Calculated properties

Task: estimate the HSE06 result for Ce2ThO6 (Immm).
Answer: calculated bandgap 3.46 eV

Q: What does HSE06 give for Ni3(PO4)(P2O7) (P21/c)?
A: The calculated bandgap is 1.76 eV.

Task: estimate the HSE06 result for Th3OsTe2 (Cmcm) (ISPIN = 1).
Answer: calculated bandgap 0.00 eV

Task: estimate the HSE06 result for Sr4Ti5Si4O22 (C2/m).
Answer: calculated bandgap 3.58 eV

Measurements on Zn3WN4 (Pmn21) find a band gap of 4.0 eV (powder, diffuse reflectance).
Task: estimate the an optimally tuned hybrid with spin-orbit coupling result for wurtzite-derived Zn3WN4.
Answer: calculated bandgap 3.87 eV

Task: estimate the DD-RSH-CAM with spin-orbit coupling result for AgCd2AlTe4 (I-4).
Answer: calculated bandgap 1.81 eV

Q: What does HSE06 give for NdBiO2Cl2 (P4mm) (remark: 4f levels left out)?
A: The calculated bandgap is 3.64 eV.

Q: What does r2SCANh give for Rb2ThMo3O12 (C2/c)?
A: The calculated bandgap is 4.91 eV.

Q: What does HSE06 give for Pr2CF2 (P-3m1) (remark: 4f levels left out)?
A: The calculated bandgap is 1.53 eV.

Task: estimate the HSE06 result for Pb6WO6(BO3)2 (Cmcm).
Answer: calculated bandgap 3.20 eV

Q: What does HSE06 give for Ca3ZnO4 (Cm)?
A: The calculated bandgap is 3.79 eV.

Q: What does HSE06 give for InNb3O9 (P21/m)?
A: The calculated bandgap is 4.02 eV.

Task: estimate the DD-r2SCANH with spin-orbit coupling result for BaPd2S3 (P2_1/m).
Answer: calculated bandgap 1.62 eV

Task: estimate the r2SCANh result for Li2Ta4O11 (R-3c).
Answer: calculated bandgap 4.83 eV

Task: estimate the HSE06 result for CaAl2O4-II.
Answer: calculated bandgap 6.26 eV

Task: estimate the r2SCAN+rVV10 result for In3SbTe3 (I4132).
Answer: calculated bandgap 0.00 eV

Q: What does GW (G0W0 from r2SCAN) give for Cd2TeSe (P-4m2) (start: r²SCAN)?
A: The calculated bandgap is 1.59 eV.

Q: What does r2SCAN give for Li3Ga2 (R-3m)?
A: The calculated bandgap is 0.00 eV.

Q: What does HSE06 give for Ca3SbBO3 (P63/mmc)?
A: The calculated bandgap is 2.89 eV.

Experimentally, AlSb (F-43m) has a band gap of 1.65 eV (zincblende).
Q: What does DD-r2SCANH with spin-orbit coupling give for AlSb (F-43m)?
A: The calculated bandgap is 1.68 eV.

Task: estimate the HSE06 result for PbTe3 (P2_1/m).
Answer: calculated bandgap 0.51 eV

Q: What does an optimally tuned hybrid with spin-orbit coupling give for Ag2SnSeS2 (Cmc2_1)?
A: The calculated bandgap is 1.22 eV.

Q: What does HSE06 give for Mg3HgS4 (P-43m)?
A: The calculated bandgap is 2.99 eV.

Task: estimate the r2SCAN result for Pb3CrO6 (Cmc21).
Answer: calculated bandgap 1.63 eV

Q: What does DD-RSH-CAM with spin-orbit coupling give for BaZn2O3 (Immm)?
A: The calculated bandgap is 4.39 eV.

Q: What does r2SCAN give for Al2GeO4 (Ama2)?
A: The calculated bandgap is 4.59 eV.

Task: estimate the r2SCAN+rVV10 result for AgCd2GaTe4 (Cm).
Answer: calculated bandgap 0.00 eV

As measured, Al0.5In0.5N (alloy, wurtzite, P63mc) has an optical gap of 2.56 eV (film, sputtered on sapphire, degenerate n-type 10^20-10^21 cm-3, Burstein-Moss shifted).
Q: What does HSE06 give for InAlN2 (Pna21)?
A: The calculated bandgap is 2.78 eV.

Q: What does G0W0 with spin-orbit coupling give for Ga2Si2O7 (C2/c)?
A: The calculated bandgap is 7.25 eV.

Task: estimate the DD-RSH-CAM with spin-orbit coupling result for Ti3GeO8 (P2/m).
Answer: calculated bandgap 4.01 eV

Task: estimate the HSE06 result for kesterite-type Cu2ZnSnS4.
Answer: calculated bandgap 1.31 eV

Q: What does DD-RSH-CAM with spin-orbit coupling give for MgCd2Te3 (Imm2)?
A: The calculated bandgap is 2.28 eV.